(100) AuSrP surface (Immm), 8.6 Å thick film by DFT-r2SCAN → calculated minimum direct energy gap 0.525 eV
Zr2Hf4C3N3 (Pmm2), neutral point defect V(N) (site 2 of 3), cell size N_atoms = 24 by v2-sregTM → density of states N(E) averaged over approximately E_F ± 0.4 eV 0.262 states/eV per atom
GaIn4B2As7 (Imm2), point defect Ge(In) (site 2 of 2), 1 out of 8 by DFT-r2SCAN → cell length a 3.944 Å, b lattice parameter 28.48 Å, lattice constant c 5.633 Å, mean dopant–neighbour distance over the 4 closest atoms 2.507 Å, per-atom volume change ΔV/V_0 -0.962 %
ZnSrSb2 (I4/mmm), neutral point defect V(Sr), 40-atom supercell, referenced to the pure elements by optB88-vdW (remark: doubtful: it includes the strain energy of another functional's geometry) → formation enthalpy 3.36 eV
(010) β-boric oxide surface (Cmc2_1), 9.2 Å thick film by HISS → calculated electronic band gap 9.47 eV [measured: bulk B2O3 (amorphous): optical gap = 7.2 eV (UV absorption edge)]
(010) Ti2ScN2 surface (Immm), 8.2 Å thick film by DFT (LDA) → vacuum work function 3.43 eV
PtSnS3Te (Cm), neutral point defect V(S) (site 3 of 6), cell size N_atoms = 24 by r²SCAN+D3(BJ) → average outward relaxation of the first-neighbor shell around the defect 0.009 Å, largest atomic shift in the host crystal 0.700 Å
(010) CoFeLa2CGe2 surface (Cm), 10.1 Å thick film by DFT-r2SCAN (remark: doubtful: it includes the strain energy of another functional's geometry) → specific surface energy 1.69 J m⁻²
(100) Ni3CaSb2 surface (C2/m), 7.1 Å thick film by DFT (LDA) → vacuum work function 4.15 eV
NiLi2O3 (C2/m), point defect Cu(Ni), 1 out of 8 by DFT-PBEsol → M_tot per cell 1 μB, largest atomic spin magnetic moment 0.399 μB
Ti2Sr2AsSbOF2 (I4mm), point defect Cl(O), 1 out of 4 by DFT-r2SCAN → density of states N(E) averaged over approximately E_F ± 0.4 eV 0.382 states/eV per atom
HfSrP2 (R3m), point defect Ge(P) (6-fold site), 1 out of 14 by DFT-r2SCAN → cell length a 3.888 Å, lattice constant c 21.22 Å, mean dopant–neighbour distance over the 6 closest atoms 2.873 Å, per-atom volume change ΔV/V_0 0.644 %
ReMoS4, neutral point defect Mo(Re) (site 2 of 2) in a sheet, cell size N_atoms = 36 by DFT-PBEsol (remark: doubtful: a missing or small moment may come from starting with too little spin, or none) → calculated widest DOS gap near the Fermi level E_F 0.750 eV, calculated energy separation between the highest filled and lowest empty states 0.000 eV
MgBe7C4 (P-43m) by DFT-PBEsol → CBM effective mass 0.29 m_e
Ga7InTe4S4 (P3m1), point defect Br(Te) (site 2 of 4), 1 out of 12 by GAM (remark: doubtful: it includes the strain energy of another functional's geometry) → substitutional energy 0.06 eV
(010) Zn2BeS3 surface (Imm2), 16.5 Å thick film by DFT-r2SCAN → specific surface energy 0.60 J m⁻²
Sn2Pb7 (P-31m) by OFR2 → density of states N(E) averaged over approximately E_F ± 0.4 eV 0.462 states/eV per atom
(010) BiSb3Se6 surface (P2_1/m), 8.0 Å thick film by DFT-PBEsol → calculated electronic band gap 0.92 eV
TiV2Pt9 (P4/mmm), Sn substituting for V, 1 in 8 by MACE-MPA-0 (machine-learned potential) → substitutional energy 0.24 eV
Mg2Cd3Se2Te3 (Imm2), (010) surface, 8.9 Å film by DFT-r2SCAN → calculated electronic band gap 2.00 eV
CdIn2Se4 (Fmm2), Sc substituting for In (site 2 of 2), 1 in 8 by DFT (LDA) (remark: doubtful: it includes the strain energy of another functional's geometry) → substitutional energy -2.06 eV
(110) SnRuMnTi surface (F-43m), 6.5 Å thick film by DFT (LDA) → magnetic moment 0.56 μ_B/atom
YSeF (P63/mmc) by DFT-HSE06 → calculated widest DOS gap near the Fermi level E_F 2.764 eV, calculated energy separation between the highest filled and lowest empty states 2.764 eV
(001) CuZrGe surface (Pnma), 3.7 Å thick film by HISS → calculated electronic band gap 0.00 eV
BaCa3Ge2 (Pmc21), (110) surface, 13.0 Å film by rev-vdW-DF2 → calculated electronic band gap 0.22 eV
InSc2Lu2N5 (C2) by DFT-HSE06 → average bond length from Lu to its 6 closest atoms 2.340 Å
WTa5 (P4/mmm) by HISS → density of states N(E) averaged over approximately E_F ± 0.2 eV 0.843 states/eV per atom
Au7Pt (Fm-3m), neutral point defect V(Au) (next to 10 Au and 2 Pt), Au-rich limit, 32-atom supercell by r²SCAN+SOC (remark: doubtful: it includes the strain energy of another functional's geometry) → formation enthalpy 0.71 eV
Pd3In (P63/mmc), (0001) surface, 9.1 Å film by DFT-HSE06 (remark: doubtful) → density of states N(E) averaged over approximately E_F ± 0.2 eV 0.444 states/eV per atom
GeSi2O6 (C2/c), vanadium substitutional on germanium, 1 out of 4 by DSH (remark: doubtful) → calculated widest DOS gap near the Fermi level E_F 7.622 eV
NbTa4Hf3C8 (P2/m), point defect Zr(Ta) (site 1 of 3), 1 out of 8 by DFT-HSE06 → density of states N(E) averaged over approximately E_F ± 0.4 eV 0.216 states/eV per atom
(11-20) lanthanum fluoride sulfide surface (P-6m2), 4.1 Å thick film by vdW-DF-cx → calculated minimum direct energy gap 1.888 eV [measured: bulk LaSF (P4/nmm): optical gap = 2.8 eV (at an unstated temperature)]